DFT results

r2SCAN run on FeCSi in C2/m, spins ferromagnetic finished: lattice constant a = 7.241 Å, lattice constant b = 2.965 Å, lattice constant c = 5.520 Å, density = 5.587 g/cm³, mean distance to the nearest neighbour = 1.881 Å, β of the conventional cell = 105.7 °
r2SCAN+D3(BJ) run on Se in Cmme finished: lattice constant a = 4.188 Å, lattice constant b = 10.30 Å, lattice constant c = 5.505 Å, density = 4.420 g/cm³, mean distance to the nearest neighbour = 2.158 Å, shortest distance from Se to its first shell of neighbours = 2.158 Å [measured: Se (granular): density 4.8 g/cm³]
HSE06+D3 run on strontium chloride in P6₃/mmc finished: lattice constant a = 5.002 Å, lattice constant c = 6.911 Å, density = 3.516 g/cm³, mean distance to the nearest neighbour = 3.047 Å, shortest distance from Sr to another atom = 2.888 Å [measured: SrCl2 (cubic, Fm-3m): density 3.052 g/cm³ (298 K)]
r2SCAN run on Ti2SiMoC4 in P3m1 finished: lattice constant a = 3.232 Å, lattice constant c = 10.88 Å, density = 4.519 g/cm³, mean distance to the nearest neighbour = 1.972 Å
r2SCAN run on antimony telluride in R3̄c, ε_[11̄00] = +2%, uniaxial finished: lattice constant a = 7.758 Å, density = 5.684 g/cm³ [measured: unstrained Sb2Te3 (R-3m): density 6.5 g/cm³ (300 K)]
r2SCAN run on Ga₂B₅N₆P in R3m, under biaxial strain of +2% in the (0001) plane finished: lattice constant a = 2.908 Å, lattice constant c = 49.08 Å, density = 4.276 g/cm³, mean distance to the nearest neighbour = 1.644 Å, shortest distance from B to its first shell of neighbours = 1.503 Å, longest distance from B to its first shell of neighbours = 1.759 Å
HSE06+D3 run on C₂H₁₂Ga₂N₂ in P2₁/c, at a pressure of 1 GPa finished: lattice constant a = 4.905 Å, lattice constant b = 7.062 Å, lattice constant c = 10.27 Å, density = 2.111 g/cm³, mean distance to the nearest neighbour = 1.228 Å, shortest distance from N to its first shell of neighbours = 1.019 Å
HSE06 run on silver aluminum sulfide in P3m1, ε_[112̄0] = +0.5%, uniaxial finished: lattice constant a = 3.517 Å, lattice constant c = 6.847 Å, density = 4.489 g/cm³, mean distance to the nearest neighbour = 2.408 Å, shortest distance from S to its first shell of neighbours = 2.374 Å, longest distance from S to its first shell of neighbours = 2.731 Å [measured: unstrained AgAlS2 (chalcopyrite, I-42d): density 3.94 g/cm³; unstrained AgAlS2 (P3m1): a = 3.5, c = 6.84 Å (diffraction)]
r2SCAN run on CoNi6Sb in P4/mmm, +0.5% biaxial strain in the (110) plane finished: lattice constant a = 3.607 Å, lattice constant c = 7.202 Å, density = 9.444 g/cm³, mean distance to the nearest neighbour = 2.488 Å, shortest distance from Ni to its first shell of neighbours = 2.471 Å, longest distance from Ni to its first shell of neighbours = 2.629 Å
r2SCAN run on NbSi2C3 in P3m1, at 3 GPa finished: lattice constant a = 3.141 Å, lattice constant c = 16.04 Å, density = 4.486 g/cm³, mean distance to the nearest neighbour = 1.930 Å, shortest distance from C to its first shell of neighbours = 1.879 Å, longest distance from C to its first shell of neighbours = 2.065 Å
r2SCAN run on YPt₂Ni in P4/mmm finished: lattice constant a = 4.037 Å, lattice constant c = 4.003 Å, density = 13.69 g/cm³, mean distance to the nearest neighbour = 2.842 Å
rev-vdW-DF2 run on RbMnBi in P4/nmm finished: lattice constant a = 4.729 Å, lattice constant c = 8.625 Å, density = 6.015 g/cm³, mean distance to the nearest neighbour = 3.106 Å [measured: a = 4.785 Å (powder, 4.2 K, neutron diffraction)]
PBEsol run on FeIr₇ in Fm3̄m finished: lattice constant a = 7.608 Å, density = 21.14 g/cm³, mean distance to the nearest neighbour = 2.690 Å
PBEsol run on Sr2FeIr4Ge3 in P-4m2, +0.75% uniaxial strain along [110] finished: lattice constant a = 4.212 Å, lattice constant c = 10.28 Å, density = 11.09 g/cm³, mean distance to the nearest neighbour = 2.630 Å, shortest distance from Fe to its first shell of neighbours = 2.480 Å, longest distance from Fe to its first shell of neighbours = 2.480 Å
r2SCAN run on ordered Sn₀.₅Ge₀.₁₂₅Si₀.₃₇₅ in P3m1, at a pressure of 1 GPa finished: lattice constant a = 4.183 Å, lattice constant c = 14.21 Å, density = 4.872 g/cm³, mean distance to the nearest neighbour = 2.551 Å, shortest distance from Sn to its first shell of neighbours = 2.581 Å, longest distance from Sn to its first shell of neighbours = 2.718 Å
PBEsol run on Fe4Co2PdNi in P4mm finished: lattice constant a = 2.671 Å, lattice constant c = 12.92 Å, density = 9.126 g/cm³, mean distance to the nearest neighbour = 2.454 Å, shortest distance from Fe to its first shell of neighbours = 2.385 Å, longest distance from Fe to its first shell of neighbours = 3.012 Å